According to r2SCAN meta-GGA, Bi₃In₃Zr₁₀ (P-62m) has a volume of 23.3 Å³ per atom.

According to r2SCAN meta-GGA, Ba₅Ru₂O₁₁ (C2/c) has a volume of 15.5 Å³ per atom.

According to r2SCANh, In₇YSi₈O₂₈ (C2) has a volume of 12.0 Å³ per atom.

According to r2SCAN+rVV10, Bf-titanium monoboride (no spin) has a volume of 10.5 Å³ per atom. When TiB (Pnma) is measured, the volume is 10.67 Å³/atom (diffraction).

At the r2SCAN+rVV10 level, Rb2InGe4As7 (Cm) shows a volume of 27.6 Å³ per atom.

At the r2SCAN+rVV10 level, C2N2Se (Cmce) shows a volume of 20.2 Å³ per atom. Measurements on C2N2Se (Pbca) find a volume of 20.38 Å³/atom (diffraction).

At the r2SCAN meta-GGA level, MoSi₁₅C₈N₃₂ (P1) shows a volume of 13.2 Å³ per atom.

At the r2SCAN meta-GGA level, Ir₅Y₂B₄ (Fmmm) shows a volume of 13.8 Å³ per atom.

According to HSE06 hybrid DFT, TlGe3SbTe5 (Cm) has a volume of 30.7 Å³ per atom.

According to r2SCAN meta-GGA, Sn₂Na₂Se₃ (P2₁/c) has a volume of 28.6 Å³ per atom.

At the r2SCAN meta-GGA level, RhTiGe (Pnma) (no spin) shows a volume of 15.1 Å³ per atom.

According to r2SCAN meta-GGA, NbTiBi₂NdO₉ (P2₁) has a volume of 13.3 Å³ per atom.

At the r2SCAN meta-GGA level, Co₃Nb₃C (Fd-3m) shows a volume of 13.1 Å³ per atom.

According to r2SCAN+rVV10, AuRbS₃ (C2/c) has a volume of 26.8 Å³ per atom.

At the r2SCAN meta-GGA level, Sc₄SbTe₃ (P6₃/mmc) shows a volume of 25.8 Å³ per atom.

According to r2SCAN+rVV10, TlNa₂Sb (Fm-3m) has a volume of 26.2 Å³ per atom.